Computed values

NaCuH3 (I4/mcm); r2SCAN; atomic volume 8.3 Å³ per atom
AlBO3 (Imm2); r2SCAN; atomic volume 12.7 Å³ per atom; vs expt.: AlBO3 (R-3c): volume 7.91 Å³/atom (diffraction)
NaCdAs (Pca21); HSE06; theoretical Eg 0.86 eV
NaBiS2 (C2/c); G0W0 with spin-orbit coupling; theoretical Eg 0.92 eV; vs expt.: NaBiS2 (alloy, Fm-3m): band gap 1.4 eV (nanostructure, optical absorption)
BaNbO2N (P4mm); r2SCAN+rVV10; ΔEf -2.59 eV/atom
1H-CaAlSi, element: Ca; r2SCAN; main component Vzz of the calcium EFG tensor 0.67 10²¹ V/m²; Ca quadrupolar asymmetry parameter ηQ 0.00; magnitude of the ⁴³Ca quadrupole coupling constant (QCC) 0.66 MHz; highest ⁴³Ca zero-field quadrupole resonance frequency 0.14 MHz
Tl2HgGeS4 (I-42m); r2SCAN; hole effective mass in the heaviest direction 3.90 m_0; VB1–VB2 splitting at the VBM 0.82 eV; minimum energy separation to the next conduction band for states near the CBM 1.13 eV; closest approach in energy of the top valence band to the next lower band around the VBM 0.53 eV; heaviest directional mass among electrons and holes 3.90 m_0
Na2Ca2Br3Cl3 (R3); r2SCAN; ΔEf -2.28 eV/atom